| Formula | Symmetry | System | measured | Functional | Remark | Result |
|---|---|---|---|---|---|---|
| Al1 La2 O6 Y1 | R3̄, rhombohedral | - | - | DFT-PBEsol | - | elastic Debye temperature 407.9 K |
| Sn2GeSiO8 | Cmm2 | - | - | DFT-PBEsol | without LO-TO splitting | highest zone-center phonon 811 cm-1 |
| VRhSb | F-43m | at 2.5 GPa | - | DFT-PBEsol | - | volume 18 Å³/atom |
| Ga2 Ge1 La4 Si5 | C2, monoclinic | - | - | DFT-r2SCAN | - | formation energy -0.8 eV/atom |
| Ag5Au | Pmmm | - | - | DFT-PBEsol | - | formation energy 0.0 eV/atom |
| wurtzite GaP | - | -1.5% biaxial strain in the (11-20) plane | unstrained GaP (F-43m): volume = 20.24 Å³/atom (diffraction) | GFN1-xTB (tight binding) | - | volume 22 Å³/atom |
| Hg1 Sc2 Se2 Te2 | C2, monoclinic | +1.5% biaxial strain in the (001) plane | - | DFT-HSE06 | - | calculated smallest direct gap 2.106 eV |
| L10 VIr | P4/mmm, tetragonal | +1% biaxial strain in the (100) plane | unstrained VIr (P4/mmm): volume = 14.00 Å³/atom (diffraction) | AM05 | - | volume 14 Å³/atom |